compound, space group, measured, method, average volume per atom [Å³ per atom]
Rb₂GaScO₄, P2/m, -, r2SCAN+D3(BJ), 14
CaIr₂Al₃, P4/mmm, -, LDA, 16
YAuLi, Cm, -, r2SCAN, 21
MgZrPd₂, P4/mmm, -, PBEsol, 17
ordered KCuSe₀.₂₅S₀.₇₅, Imm2, -, N12, 22
L10 VPt, -, volume = 14.08 Å³/atom (diffraction), OFR2, 14
orthorhombic NiGe, Pnma, volume = 13.40 Å³/atom (diffraction), HSE06, 13
CaSc₂AlO, P4/mmm, -, SCAN+rVV10, 18
MgRh2Al, P4/mmm, -, PET-OMAD-S (machine-learned potential), 14
In4BSb5, R3m, -, SCAN+rVV10, 31
V4Au2CN, P-3m1, -, PBEsol, 12
NbMoS4, Pm, -, r2SCAN+D3(BJ), 18